Computed values

Al₆PAs₂Sb₃ (P3m1), (0001)-plane biaxial strain: +0.75%
functional: GGA-PBEsol
lowest optical phonon at the zone centre (negative if imaginary): 35.57 cm⁻¹

HfGeO4 (Pc)
functional: SevenNet-l3i5 (machine-learned potential)
lowest optical phonon at the zone centre (negative if imaginary): 111.8 cm⁻¹

BaPbTiSnO₆ (I-4)
functional: MACE-MPA-0+D3(BJ) (machine-learned potential)
lowest optical phonon at the zone centre (negative if imaginary): -41.25 cm⁻¹

rock-salt MgSe, under uniaxial strain of +1.5% in the [110] direction
functional: GGA-PBEsol
lowest optical phonon at the zone centre (negative if imaginary): 178.8 cm⁻¹
mean electronic relative permittivity: 6.721
long-wavelength refractive index (mean over directions): 2.592
observed: unstrained MgSe (rock salt, Fm-3m): refractive index 2.44 (at 589 nm); unstrained MgSe (rock-salt, Fm-3m): electronic permittivity 5.95

GaAl₃N₄ (Pm), (010)-plane biaxial strain: -1%
functional: r2SCAN meta-GGA
lowest optical phonon at the zone centre (negative if imaginary): 182.7 cm⁻¹
mean electronic relative permittivity: 4.445
long-wavelength refractive index (mean over directions): 2.108

tetragonal TiH₂, (110)-plane biaxial strain: +0.5%
functional: PET-OMat-S (machine-learned potential)
lowest optical phonon at the zone centre (negative if imaginary): 1053 cm⁻¹

delta′-LiAl₃ (Pm-3m), under uniaxial strain of +0.75% in the [111] direction
functional: CHGNet 0.3.0 (machine-learned potential)
lowest optical phonon at the zone centre (negative if imaginary): 148.3 cm⁻¹

SiC₇ (P-43m)
functional: GGA-PBE
lowest optical phonon at the zone centre (negative if imaginary): 526.8 cm⁻¹

SrTiO₃ (R3m), with the lattice vectors of BaTiO₃
functional: GGA-PBEsol
lowest optical phonon at the zone centre (negative if imaginary): 93.90 cm⁻¹
mean electronic relative permittivity: 5.535
long-wavelength refractive index (mean over directions): 2.353
birefringence (extraordinary less ordinary index): -0.127
observed: unstrained SrTiO3 (Pm-3m): refractive index 2.4254 (at 560 nm, 293 K); unstrained SrTiO3 (perovskite, Pm-3m): electronic permittivity 5.2; unstrained SrTiO3 (phase not stated): size of the birefringence 0.0024 (single crystal, fully 18O-substituted, approximate low-temperature maximum, under 1.40 kV/cm along [110], rotating analyzer)

W₃Mn₃B₄ (Amm2)
functional: MACE-MPA-0 (machine-learned potential)
lowest optical phonon at the zone centre (negative if imaginary): 110.7 cm⁻¹

ScYOsMg (F-43m)
functional: PET-MAD-S 1.6 (machine-learned potential)
lowest optical phonon at the zone centre (negative if imaginary): 110.3 cm⁻¹

CuAu-I ordered InGaAs2 (P-4m2), at 1.5 GPa
functional: DFT-LDA
lowest optical phonon at the zone centre (negative if imaginary): 52.24 cm⁻¹

AuCu3-type ThSn₃
functional: SevenNet-0 (machine-learned potential)
lowest optical phonon at the zone centre (negative if imaginary): 32.23 cm⁻¹

GaAlN2 (P4/mmm)
functional: SCAN
lowest optical phonon at the zone centre (negative if imaginary): 293.3 cm⁻¹

cubic AlSb, (001)-plane biaxial strain: +3%
functional: DFT-LDA
lowest optical phonon at the zone centre (negative if imaginary): 302.0 cm⁻¹

CdSn₃S₄ (R-3m)
functional: PET-MAD-S 1.6 (machine-learned potential)
lowest optical phonon at the zone centre (negative if imaginary): 22.11 cm⁻¹

HfSi (Cmmm), on the lattice of TiSi
functional: WC
lowest optical phonon at the zone centre (negative if imaginary): 168.6 cm⁻¹

K2BaSi4 (Ima2)
functional: PET-OMat-S (machine-learned potential)
lowest optical phonon at the zone centre (negative if imaginary): -25.29 cm⁻¹

BiSbSe₃ (Cm)
functional: PET-OMat-S+D3(BJ) (machine-learned potential)
lowest optical phonon at the zone centre (negative if imaginary): 29.66 cm⁻¹

Th₂N₂S (I4/mmm)
functional: GGA-PBEsol
lowest optical phonon at the zone centre (negative if imaginary): 57.58 cm⁻¹
mean electronic relative permittivity: 8.576
long-wavelength refractive index (mean over directions): 2.929

TiTaRu₂ (P4/mmm), P = 4 GPa
functional: GGA-PBEsol
lowest optical phonon at the zone centre (negative if imaginary): 134.7 cm⁻¹

TiNbAl₆ (P4/mmm)
functional: PET-OMat-S (machine-learned potential)
lowest optical phonon at the zone centre (negative if imaginary): 146.7 cm⁻¹

ScGaAl₂N₄ (Pm), (001) plane strained biaxially by +1.6%, remaining dimensions unchanged
functional: GGA-PBE
lowest optical phonon at the zone centre (negative if imaginary): 153.8 cm⁻¹
mean electronic relative permittivity: 5.628
long-wavelength refractive index (mean over directions): 2.372

Ga₃AlP₄ (Amm2)
functional: GGA-PBEsol
lowest optical phonon at the zone centre (negative if imaginary): 73.96 cm⁻¹
mean electronic relative permittivity: 10.04
long-wavelength refractive index (mean over directions): 3.169

ZnO (P42/mnm), +2% uniaxial strain along [001]
functional: RPBE
lowest optical phonon at the zone centre (negative if imaginary): 34.98 cm⁻¹

MgScTe2I (I-4m2)
functional: GGA-PBE
lowest optical phonon at the zone centre (negative if imaginary): -67.52 cm⁻¹

Fe4B3 (C2/c)
functional: PET-OMat-S (machine-learned potential)
lowest optical phonon at the zone centre (negative if imaginary): 156.1 cm⁻¹

wurtzite MgO, +3.38% shear, axes [1-100] and [11-20]
functional: GGA-PBEsol
lowest optical phonon at the zone centre (negative if imaginary): 187.1 cm⁻¹
mean electronic relative permittivity: 3.013
observed: unstrained MgO (rocksalt, Fm-3m): electronic permittivity 2.94

CdI2-type PtSe₂, (0001) plane strained biaxially by +2.4%, remaining dimensions unchanged
functional: vdW-DF-C09
lowest optical phonon at the zone centre (negative if imaginary): 152.2 cm⁻¹

1T-HfSe₂ (P-3m1)
functional: vdW-DF2
lowest optical phonon at the zone centre (negative if imaginary): 66.97 cm⁻¹

delafossite CuInO₂, (11-20)-plane biaxial strain: +0.8%
functional: SevenNet-l3i5 (machine-learned potential)
lowest optical phonon at the zone centre (negative if imaginary): 119.0 cm⁻¹

cassiterite (SnO₂), under uniaxial strain of -0.8% in the [001] direction
functional: optB88-vdW
lowest optical phonon at the zone centre (negative if imaginary): 26.36 cm⁻¹